DFT results

According to r2SCAN+D3(BJ), orthorhombic ClH3Si [Pmn21] has a calculated E_gap of 5.6 eV.

According to HSE06, CuNbO3 [C2/m] (-2% biaxial strain in the (001) plane) has a calculated E_gap of 2.5 eV. Experimentally, unstrained CuNbO3 (monoclinic, C2/m) has a band gap of 2.0 eV.

According to PBEsol, Heusler Co2GeMn (+0.8% axial strain in the [111] direction) has a calculated E_gap of 0.0 eV. Experimentally, unstrained Co2GeMn (L21 Heusler, Fm-3m) has a band gap of 0 eV (metallic, no gap).

According to BLYP, rhombohedral C2O6SrZn [R-3] (biaxial ε∥ = +0.75%, (10-10) plane) has a calculated E_gap of 3.7 eV.

According to HISS+SOC, BaAuZn2Ga [Imm2] (at 2 GPa) has a calculated E_gap of 0.0 eV.

At the HSE06 level, trigonal AlGa5N6 [P3m1] shows a calculated E_gap of 3.5 eV.

At the HSE06 level, monoclinic LaLuO6Y2 [Pm] (-0.5% axial strain in the [100] direction) shows a calculated E_gap of 5.4 eV.

According to HSE06, rhombohedral BiNaTe2 [R3m] (with the lattice vectors of InBiTe2) has a calculated E_gap of 1.4 eV.

According to HSE06+D3(BJ), black P [Cmce] (remark: doubtful) has a calculated E_gap of 0.4 eV. Measurements on it find a band gap of 0.3 eV (black phosphorus, bulk).

At the PBE0 level, cubic MgO [Fm-3m] (+1.6% axial strain in the [110] direction) shows a calculated E_gap of 7.1 eV. In the lab, unstrained MgO (NaCl type, Fm-3m) shows a band gap of 8.0 eV.

At the DSH level, pyrite FeS2 (P = 5 GPa) shows a calculated E_gap of 2.4 eV.

At the HSE06 level, trigonal F6LiTlZr [P312] (biaxial ε∥ = +1.5%, (0001) plane) shows a calculated E_gap of 6.8 eV.